Computed values

rhombohedral LuCuO2 (R-3m, no. 166) / HSE06 / volume 14.7 Å³/atom
cubic InN (F-43m, no. 216), point defect Hg_In, 1 of 16 replaced / PBEsol / computed gap between filled and empty levels 0.000 eV
monoclinic HfZr2TiS8 (P2, no. 3), two-dimensional (2D) nanosheet, thickness of 2 layers / TPSS / ionization potential 6.34 eV
tetragonal Sr2Cu2CoO2S2 (I4/mmm, no. 139) / HSE06 / largest spin moment on one atom 2.595 μB [experiment: ordered moment = 3.81 μB (for Co, powder neutron diffraction)]
rhombohedral Cs2RbK2LiBi2 (R3m, no. 160) / PBEsol / electron effective mass 0.10 m_e
Cu2SiS2Se (Imm2), (010) surface, 11.0 Å film / r²SCAN / ionization potential 4.64 eV
orthorhombic Sr2InGa3S8 (P222, no. 16) / LDA (remark: doubtful: it includes the strain energy of another functional's geometry) / energy of mixing from SrIn2S4 and SrGa2S4 in the I422 structure 6.923 meV/atom
tetragonal RuPt5Pd4 (P4/mmm, no. 123), (110) surface plane, d_slab = 3.9 Å / HSE12s (remark: doubtful: it includes the strain energy of another functional's geometry) / surface energy 1.91 J/m2
Hf4CuGaC2 (P-6m2) / mBEEF / density of states within about 0.4 eV of the Fermi level 0.468 states/eV per atom
monoclinic NbPt7 (C2/m, no. 12), point defect Nb_Pt^{0} (next to 2 Nb and 10 Pt), 32-atom supercell, Pt-rich conditions / MACE-MPA-0 (machine-learned potential) / formation energy 1.52 eV
monoclinic K3Sb2 (C2/c, no. 15), (110) surface plane, d_slab = 12.9 Å / HSE06 (remark: doubtful: it includes the strain energy of another functional's geometry) / surface energy 0.19 J/m2
RbNaTeBr6 (P312), (11-20) surface, 11.0 Å film / rMS-RPBEl (remark: doubtful: it includes the strain energy of another functional's geometry) / surface energy 0.17 J/m2